In the lab, SiO2 (P42/mnm) shows a highest zone-centre phonon of 966.2 cm⁻¹ (Raman). rev-vdW-DF2 predicts that SiO2 [I4/mcm] (remark: without LO-TO splitting) has a highest optical phonon frequency at Γ of 1008 cm⁻¹.

DFT (PBE) predicts that Hg2Ga [P-62m] has a formation enthalpy of 0.07 eV/atom.

r2SCAN meta-GGA predicts that a sheet of WVS2Te2 (-1.5% biaxial strain in its plane) (remark: doubtful) has a WF of 4.56 eV.

DFT (PBEsol) gives BaCaAg2Si2 [Pmm2] a calculated electronic band gap of 0.00 eV.

PET-OMAD-S (machine-learned potential) gives Pb5ZnS5Se [P2] (remark: without LO-TO splitting) a highest optical phonon frequency at Γ of 255 cm⁻¹.

DFT (PBE) gives NaLiTaNbO6 [R3] a cell parameter a of 5.389 angstrom, a cell parameter along the c axis of 13.94 angstrom, a ρ of 5.682 g cm⁻³, an average nearest-neighbor distance of 1.983 angstrom, a shortest Ta–X distance (X in the first shell) of 1.916 angstrom and a longest Ta bond length in the first coordination shell of 2.111 angstrom.

PET-OMat-S (machine-learned potential) gives tetragonal PdPtGeSi [P4mm] a GH of 43.17 GPa, an E_VRH of 117.8 GPa, a c11 of 155.6 GPa, a c12 of 133.2 GPa, a c13 of 113.6 GPa and a c33 of 313.1 GPa.

PBE+rVV10L gives PbRuO3 [Pm-3m] a magnetic moment of 0.30 μ_B/atom.

PET-OMat-S+D3(BJ) (machine-learned potential) gives trigonal Sn2TiSSe5 [P3m1] (ε = +3% along [11-20], all other strain components zero) a total energy per atom referenced to zero strain of 6.686 meV per atom and a uniaxial normal stress (compression negative) of 2.900 GPa.

Measurements on SnO2 (P42/mnm) find a volume of 11.92 Å³/atom (diffraction). DFT (PBE) predicts that rutile SnO2 [P42/mnm] has a V/N of 12.6 Å³ per atom.

r2SCAN meta-GGA predicts that orthorhombic tungsten rhenium oxide W2ReO9 [Cmmm] (remark: doubtful) has a density of states within about 0.4 eV of the Fermi energy of 0.156 states/eV per atom.

When FeSi (P213) is measured, the bulk modulus is 168.9 GPa (ultrasonic interferometry with synchrotron X-rays). MACE-MPA-0 (machine-learned potential) gives ε-FeSi [P213] a B0 of 186 GPa.

r2SCAN meta-GGA predicts that tetragonal cesium potassium magnesium selenide CsKMgSe2 [P-4m2] has a V/N of 34.3 Å³ per atom.

DFT (PBE) predicts that tetragonal intermetallic MgTmMnSn2 [P4/nmm] has a V/N of 24.2 Å³ per atom.

When MnKF3 (Pm-3m) is measured, the volume is 14.68 Å³/atom (240 K, diffraction). DFT (PBEsol) predicts that cubic perovskite MnKF3 [Pm-3m] (AFM, alternating (001) planes) has a V/N of 14.5 Å³ per atom.

DFT (PBEsol) predicts that monoclinic zinc tungsten nitride Zn3WN4 [P21] has an orientationally averaged effective hole mass (harmonic average) of 0.957 m0 and an energy relative to the Pmn21 ordering of 163.2 meV per atom.

DFT (PBE) predicts that monoclinic titanium niobium nitride TiNbN2 [C2/m] (-3% (001) biaxial strain) has a calculated electronic band gap of 0.00 eV.

SevenNet-0 (machine-learned potential) gives hexagonal hafnium tungsten nitride HfWN2 [P-6m2] (remark: without LO-TO splitting) a highest optical phonon frequency at Γ of 711 cm⁻¹.

As measured, GaAs0.5Sb0.5 (alloy, F-43m) has a band gap of 0.81 eV. PBE0 predicts that CuAu-ordered Ga2SbAs [P-4m2] has a calculated min. direct gap of 1.307 eV.

DFT (PBE) predicts that tetragonal magnesium cadmium zinc telluride MgCd2ZnTe4 [I-4] (+1% (001) biaxial strain) has a calculated min. direct gap of 1.023 eV.

DFT-LDA predicts that Zr2TiGeO8 [Cm] (+3% biaxial strain in the (100) plane) (remark: doubtful) has an orientationally averaged effective hole mass (harmonic average) of 5.234 m0.

DFT (PBEsol) predicts that RhNi2 [P-3m1] has a magnetic moment of 0.63 μ_B/atom.

DFT-LDA predicts that orthorhombic ZnMgSSe [Pmm2] has a formation enthalpy of -1.03 eV/atom.

r2SCAN meta-GGA predicts that monoclinic intermetallic RuIr5 [C2/m] has a V/N of 14.1 Å³ per atom.

PET-OMAD-S (machine-learned potential) predicts that monoclinic intermetallic NbW3 [P2/m] has a V/N of 16.1 Å³ per atom.

DFT (PBE) gives tetragonal intermetallic MnCo2Pd [P4mm] a magnetic moment of 1.85 μ_B/atom.

In experiments on InGaP2 (alloy, F-43m), the highest zone-centre phonon is 372 cm⁻¹ (infrared transmission). r2SCAN meta-GGA gives trigonal indium gallium phosphide InGaP2 [P3m1] (remark: without LO-TO splitting) a highest optical phonon frequency at Γ of 372 cm⁻¹.

In experiments on NbLiO3 (R3c), the smallest direct gap is 4.12 eV (optical absorption). DFT (PBE) predicts that rhombohedral NbLiO3 [R3c] has a calculated min. direct gap of 3.655 eV.

PW91 predicts that a sheet of GeBi2Te4 (+1.6% in-plane uniaxial strain perpendicular to the shortest lattice vector, other dimensions fixed) has a VBM depth below vacuum of 5.09 eV.

HSE06@PBE predicts that monoclinic cadmium zinc oxide CdZn2O3 [Cm] ([100] axis strained uniaxially by +2.25%) has a calculated min. direct gap of 1.725 eV.

In the lab, InN (P63mc) shows a volume of 15.39 Å³/atom (diffraction). DFT (PBEsol) predicts that rock salt InN [Fm-3m] (remark: doubtful) has a V/N of 12.5 Å³ per atom.

LDA (VWN) predicts that monoclinic intermetallic Co5Pt3Pd2 [P2/m] (FM) has a magnetic moment of 1.07 μ_B/atom.